First-principles data

Task: estimate the r2SCAN result for hexagonal strontium beryllium germanide SrBeGe (P6$_3$/mmc).
Answer: bulk modulus 57 GPa

Q: What does r2SCAN give for the (111) surface of Ag2CuPO4 (P1) (remark: may be polar)?
A: The surface energy is 0.51 J/m2.

Q: What does RPBE give for a tetragonal tungsten silicide WSi(001) slab (P4/nmm) (remark: on (001), C next to Si and W, O to Si)?
A: The barrier to splitting adsorbed CO in RPBE is 0.62 eV, the transition-state energy for splitting CO in RPBE is 0.16 eV and the energy of CO's fragments side by side in RPBE is -1.67 eV.

Task: estimate the HSE06 result for beta-In(IO$_3$)$_3$.
Answer: calculated least direct gap 4.59 eV and calculated band gap with spin-orbit coupling 4.50 eV

Q: What does r2SCAN+rVV10 give for the (0001) surface of Tl2Zr8N7 (P-3m1)?
A: The surface energy is 0.59 J/m2.

Task: estimate the r2SCAN result for trigonal Pd$_5$Pb intermetallic (P$\bar{3}$m1).
Answer: magnetic moment 0.00 μB/atom

Task: estimate the r2SCAN result for monoclinic zinc aluminum tin nitride ZnAl$_2$SnN$_4$ (Pc).
Answer: formation energy -0.86 eV/atom

Q: What does r2SCAN+rVV10 give for a triclinic Si(HPO$_4$)$_2$(001) slab (P1)?
A: The surface energy is 0.31 J/m2.

Task: estimate the r2SCAN+rVV10 result for orthorhombic copper gallium telluride CuGaTe$_2$ (Pna2$_1$).
Answer: volume 26.9 Å³/atom

Task: estimate the r2SCAN result for monoclinic lanthanum lutetium oxide LaLuO$_3$ (Cm).
Answer: calculated band gap 3.64 eV
In the lab, LaLuO3 (Pnma) shows an optical gap of 5.6 eV (at an unstated temperature, on a single crystal).

Q: What does r2SCAN give for the (131) surface of FeNi2Pd3 (Cmmm)?
A: The work function is 4.78 eV.

Q: What does r2SCAN give for trigonal NiPd$_4$Cu intermetallic (P$\bar{3}$m1)?
A: The shear modulus is 67 GPa and the Young's modulus is 178 GPa.

Task: estimate the PBEsol result for tetragonal cesium niobium oxide Cs$_3$Nb$_8$O$_{12}$ (I4mm).
Answer: formation energy -2.12 eV/atom

Task: estimate the HSE06 result for GdSBr (Pmmn).
Answer: calculated band gap 3.79 eV

Q: What does r2SCAN give for a tetragonal platinum germanide Pt$_3$Ge(101) slab (I4/mcm)?
A: The surface energy is 0.37 J/m2.

Task: estimate the r2SCAN+rVV10 result for triclinic Rh$_2$Ge$_3$Te$_2$Se (P$\bar{1}$).
Answer: density 7.19 g/cm³, cohesive energy 4.29 eV/atom and states at Fermi level 0.06 per eV per atom

Task: estimate the HSE06 result for tetragonal Mg$_2$SbCl (I$\bar{4}$2d).
Answer: calculated band gap 1.59 eV

Task: estimate the r2SCAN result for rhombohedral lanthanum scandium oxide La$_3$ScO$_6$ (R$\bar{3}$).
Answer: depth of the self-trapped hole's level 1.58 eV and hole self-trapping energy 0.50 eV

Q: What does HSE06 give for CuGaCl4 (I-4)?
A: The magnetic moment is 0.00 μB/atom.

Task: estimate the r2SCAN+D4 result for the (10-11) surface of GaSiTe (P63mc) (remark: may be polar).
Answer: surface energy 0.88 J/m2

Task: estimate the r2SCAN result for orthorhombic vanadium iron boride VFe$_3$B$_4$ (Pmmn).
Answer: formation energy -0.42 eV/atom

Q: What does r2SCAN give for monoclinic hafnium zirconium manganese silicide HfZr$_3$Mn$_4$Si$_4$ (Pm)?
A: The density is 6.75 g/cm³, the energy above competing phases is 1 meV/atom, the cohesive energy is 5.34 eV/atom and the states at Fermi level is 0.24 per eV per atom.

Task: estimate the r2SCAN result for tetragonal barium tin oxide Ba$_5$Sn$_4$O$_{13}$ (I4/mmm).
Answer: bulk modulus 138 GPa

Q: What does HSE06 give for rhombohedral Ga$_2$Ge$_2$AsTe (R3m)?
A: The calculated band gap is 0.71 eV.